Calculated properties

Task: estimate the HSE06 result for Cs2OsO2Br4 (space group C2/m).
Answer: calculated smallest direct gap 3.133 eV and hole mass (harmonic mean over directions) 3.177 m_e

Q: What does PBE0 give for HgTe (space group P4_2/mnm) ((001)-plane biaxial strain: +1%)?
A: The volume is 38 Å³ per atom.
In experiments on unstrained HgTe (F-43m), the volume is 34.01 Å³/atom (diffraction).

Task: estimate the BLYP result for Ta2CrTiMn2 (space group C2/m).
Answer: density of states within about 0.2 eV of the Fermi level 0.986 states/eV per atom, spin polarisation near the Fermi level 26.99 % and largest spin moment on one atom 1.003 μB

Q: What does TASK give for B2NP (space group P-4m2)?
A: The mean electron mass is 0.29 electron masses.

Q: What does r2SCAN give for Fe2C (space group I4/mcm)?
A: The energy of formation is 0.4 eV per atom.
In experiments on Fe2C (phase not stated), the formation enthalpy is 20.6 kJ/mol (298 K).

Task: estimate the PBEsol result for Zr2GeC (space group R-3m).
Answer: density of states within about 0.2 eV of the Fermi level 0.412 states/eV per atom, mean Fermi velocity 5.146 10⁵ m/s, Drude plasma energy (mean over directions) 4.707 eV, Drude plasma energy (in the basal plane) 5.082 eV, Drude plasma energy (along c) 3.847 eV and resistivity times mean free path, ρλ (mean over directions) 14.52 10⁻¹⁶ Ω m²

Q: What does PET-OMat-S (machine-learned potential) give for Ba2ZnAl (space group P4/mmm)?
A: The elastic constant C44 is 18.63 GPa, the Poisson's ratio (Hill average) is 0.240, the longitudinal speed of sound in a polycrystal is 3.046 km/s, the transverse speed of sound in a polycrystal is 1.781 km/s and the elastic Debye temperature is 178.8 K.

Q: What does r2SCAN+SOC give for Cu2Hg2Sc2TeS5 (space group P1)?
A: The volume is 24 Å³ per atom.

Task: estimate the PBEsol result for Ca2SnF8 (space group C2/m).
Answer: calculated smallest direct gap 4.748 eV

Task: estimate the MACE-MPA-0 (machine-learned potential) result for Pd2ZnAl (space group Fm-3m).
Answer: volume 14 Å³ per atom

Q: What does BEEF-vdW give for La2RuP (space group Amm2)?
A: The volume is 24 Å³ per atom.

Task: estimate the LDA result for β-ZrSi.
Answer: density of states within about 0.2 eV of the Fermi level 0.272 states/eV per atom and mean Fermi velocity 5.080 10⁵ m/s

Task: estimate the WC result for La3MgN (space group P4/mmm) (on the lattice of La3ZnN).
Answer: density of states within about 0.2 eV of the Fermi level 0.747 states/eV per atom

Task: estimate the r2SCAN result for YAu5 (space group P-62m).
Answer: volume 19 Å³ per atom

Task: estimate the rVV10 result for WSSe (space group P-6m2) (+3.6% [1-100]/[0001] shear strain).
Answer: lowest optical phonon at the zone centre (negative if imaginary) 19.89 cm⁻¹

Q: What does PBEsol give for SnGe (space group P-3m1)?
A: The density of states within about 0.2 eV of the Fermi level is 0.242 states/eV per atom and the mean Fermi velocity is 4.485 10⁵ m/s.

Q: What does HSE06 give for RePt5 (space group Cmmm)?
A: The volume is 15 Å³ per atom.

Q: What does r2SCAN give for Nb3Mo5 (space group Cmmm)?
A: The resistivity at 300 K is 5 μΩ cm.

Task: estimate the rVV10 result for HfPtS3Se (space group Cm).
Answer: shear modulus (Hill average) 20.55 GPa, Young's modulus (Hill average) 52.18 GPa and Poisson's ratio (Hill average) 0.270

Q: What does PBEsol give for Na3LiZn2Ge2Se8 (space group P1)?
A: The static permittivity is 9.

Q: What does rVV10 give for 1T-TiTe2 (space group P-3m1) (using the TaTe2 cell parameters) (remark: without LO-TO splitting)?
A: The top optical phonon is 250 cm⁻¹.

Task: estimate the PBEsol result for WMoPtNi (space group Pmmm) (remark: without LO-TO splitting).
Answer: top optical phonon 218 cm⁻¹

Q: What does PET-OMat-S (machine-learned potential) give for BeZnSi2Sb4 (space group I-4)?
A: The volume is 27 Å³ per atom.

Q: What does PBEsol give for HgMnSSe (space group Cm) (remark: not the ground state)?
A: The net moment is 1.2 μB per atom.

Task: estimate the r2SCAN result for CsLiTe (space group P4/nmm) (remark: doubtful).
Answer: mean electron mass 0.73 electron masses

Q: What does LAK give for V2TiSiC4 (space group P3m1) (on the lattice of Ta2TiSiC4)?
A: The density of states within about 0.2 eV of the Fermi level is 0.474 states/eV per atom.

Task: estimate the PBEsol result for In4AsP3 (space group Cm).
Answer: bulk modulus 64 GPa

Q: What does PET-OMat-S (machine-learned potential) give for In5Al2Sb7 (space group R3m)?
A: The elastic constant C44 is 15.95 GPa, the Poisson's ratio (Hill average) is 0.298, the Vickers hardness (empirical estimate) is 2.761 GPa, the longitudinal speed of sound in a polycrystal is 3.540 km/s, the transverse speed of sound in a polycrystal is 1.899 km/s and the elastic Debye temperature is 193.7 K.

Q: What does MACE-MPA-0 (machine-learned potential) give for TiNb2Mo3 (space group Cmmm) (remark: without LO-TO splitting)?
A: The top optical phonon is 240 cm⁻¹.

Q: What does RPA@r2SCAN give for TaAl (space group I4_1/amd)?
A: The energy of formation is -0.2 eV per atom.
In the lab, TaAl (phase not stated) shows a formation enthalpy of -19.2 kcal/mol (298 K).

Task: estimate the HSE06 result for TaNbMn (space group Imma) (remark: doubtful: it relaxed to a cell whose proportions differ from the given one's by over 8%).
Answer: volume 17 Å³ per atom

Task: estimate the HSE06 result for Sr2PbSnO6 (space group P21/c) (at 4 GPa).
Answer: calculated smallest direct gap 2.587 eV